## trinickel silicide in Fm3̄m
DFT (r2SCAN) results
V/N: 10.5 A^3/atom

## Mg₅NdPdPt₂ in Amm2
DFT (r2SCAN) results
mass density: 7.09 g cm⁻³
Fermi-level density of states: 0.447 per eV per atom

## CoAlSi in I4/mmm
DFT (r2SCAN) results
mass density: 4.68 g cm⁻³
cohesive energy of the solid: 4.67 eV per atom
Fermi-level density of states: 0.48 per eV per atom

## Ba₂Hf₂O₉SnSr in P3̄m1
r2SCAN, harmonic results
lowest Γ-point optical phonon frequency (r2SCAN, negative if imaginary): -23 cm-1
highest q = 0 phonon frequency from the analytic part of the r2SCAN dynamical matrix: 819 cm-1
r2SCAN minimum phonon frequency ω_min over cell-doubling modes (< 0 if imaginary): -86 cm-1
largest imaginary phonon frequency (r2SCAN, given as negative, 0 if none): -86 cm-1
upper limit of the r2SCAN phonon spectrum: 822 cm-1

## Eu3Ge4 in Immm
DFT (PBE) results
formation energy from the elements: -0.65 eV per atom

## B₂Ni₂Th in C2/c
DFT (r2SCAN) results
calculated E_g: 0.00 eV

## Cd₂In₅Li₉Rh₄ in Pmm2
r2SCAN+rVV10 results
V/N: 16.4 A^3/atom

## lithium fluoride in Cmc2₁
hybrid DFT (HSE06) results
V/N: 11.2 A^3/atom
experimental value: LiF (Fm-3m): volume 8.17 Å³/atom (diffraction)

## NbBr4 in C2/m
hybrid DFT (HSE06) results
calculated direct gap E_g^dir: 1.82 eV

## Cr₇Fe₃O₁₆ in P1
hybrid DFT (HSE06) results
calculated E_g: 1.25 eV

## Bi₃Ca in I4/mmm
DFT (r2SCAN) results
mass density: 8.96 g cm⁻³
energy relative to the most stable decomposition products: 124 meV per atom
cohesive energy of the solid: 2.58 eV per atom
Fermi-level density of states: 0.63 per eV per atom

## CuMnNaTe₂ in R3m
DFT (r2SCAN) results
magnetization M: 0.00 μB/atom

## K₂S₄TaTl in Ama2
r2SCAN+rVV10 results
mass density: 4.37 g cm⁻³
cohesive energy of the solid: 4.34 eV per atom

## KLaO₆Ti₂ in I4̄2m
r2SCAN+rVV10 results
mass density: 5.21 g cm⁻³
energy relative to the most stable decomposition products: 42 meV per atom
cohesive energy of the solid: 6.59 eV per atom

## calcium selenogallate in Cc
r2SCAN+D3 results
mass density: 4.67 g cm⁻³
experimental value: CaGa2Se4 (BaIn2Se4 type, Fddd): density 4.68 g/cm³ (directly measured density)

## CoOSeSr in P6₃mc
r2SCAN+rVV10 results
magnetization M: 0.00 μB/atom